formula, symmetry, functional, result, experiment
NiPtF2, R-3m, r2SCAN+U+rVV10, site moments (Ni) 1.71 μB; site moments (Pt) 0.50 μB; site moments (F) 0.12 μB, -
Y2ZrZn6, P6/mmm, DFT-r2SCAN, site moments (Y) 0.03 μB; site moments (Zr) 0.31 μB, -
Y2Ni4RuGa3, P-4m2, DFT-r2SCAN, site moments (Ru) -0.22 μB, -
C30H26CuN4O4, P-1, r2SCAN+rVV10, site moments (Cu) 0.66 μB, -
CeEuF6, Fm-3m, DFT-r2SCAN, site moments (Ce) 0.60 μB; site moments (Eu) 6.21 μB, -
SrNiRuAs2, I-4m2, DFT-r2SCAN, site moments (Ni) 0.26 μB; site moments (Ru) 0.19 μB, -
Y3CoGe2, Pnma, DFT-r2SCAN, site moments (Co) 1.21 μB, -
K4CuV5O15Cl, P4, DFT-r2SCAN, site moments (Cu) 0.70 μB, -
RbNiAsCl6, P312, r2SCAN+U+rVV10, site moments (Ni) 1.69 μB; site moments (Cl) 0.04 μB, -
Ca3CoMnO6, C2/c, r2SCAN+U, site moments (Co) 2.55 μB; site moments (Mn) -2.58 μB, -
MgHfRhIn, P4mm, DFT-r2SCAN, site moments (Hf) 0.09 μB, -
Cs2UF6, P-3m1, r2SCAN+U, site moments (U) 1.66 μB, -
CsCuI2Cl6, P-1, r2SCAN+rVV10, site moments (Cu) 0.24 μB; site moments (I) -0.06 μB, -
NaLi2CeBr6, R3, r2SCAN+U, site moments (Ce) 1.01 μB, -
UICl2, Cmcm, r2SCAN+rVV10, site moments (U) 2.75 μB, -
Ni3Ir, Cmmm, DFT-r2SCAN, site moments (Ir) 0.42 μB, -
Sc3TaFe8, R3m, DFT-r2SCAN, site moments (Ta) -0.94 μB, -
C12H32Cl2CuN4O8, P-1, r2SCAN+rVV10, site moments (Cu) 0.57 μB, -
CsBiVCl6, P312, r2SCAN+U+rVV10, site moments (V) 2.51 μB, -
CuZn11Mo12O48, P1, r2SCAN+U, site moments (Cu) 0.73 μB, -
NaPuW2O8, I-4, r2SCAN+U, site moments (Pu) 4.48 μB, -
Cs4Ag3NpBr12, Im-3m, r2SCAN+U, site moments (Np) 3.01 μB, -
WCrIr6, P-6m2, DFT-r2SCAN, site moments (Cr) 2.29 μB, -
Ni2Rh4GaAl, P4/mmm, DFT-r2SCAN, site moments (Rh) 0.55 μB; site moments (Al) -0.03 μB, -
Zr6MnFe5, Immm, DFT-r2SCAN, site moments (Mn) 3.56 μB, -
CaMn4P12, Im-3, DFT-r2SCAN, site moments (Ca) -0.08 μB; site moments (Mn) 1.70 μB; site moments (P) -0.06 μB, -
RbLi2MnCl6, P1, r2SCAN+U+rVV10, site moments (Mn) 3.79 μB, -
RbCe2S6, Immm, r2SCAN+rVV10, site moments (Ce) 0.54 μB, -
NiPt, R-3m, DFT-r2SCAN, site moments (Ni) 1.02 μB; site moments (Pt) 0.22 μB, "Ni0.5Pt0.5 (alloy, Fm-3m): ordered moment 0.28 μB (for Ni, magnetic diffuse neutron scattering), ordered moment 0.17 μB (for Pt, magnetic diffuse neutron scattering)"
SrPaCl6, R-3, r2SCAN+rVV10, site moments (Pa) 0.93 μB, -
Ce2PaO4Se, P4/mmm, r2SCAN+U, site moments (Ce) 0.95 μB; site moments (Pa) 0.71 μB, -
CrV(PO4)2F2, P-1, r2SCAN+U, site moments (Cr) 2.40 μB; site moments (V) 0.07 μB, -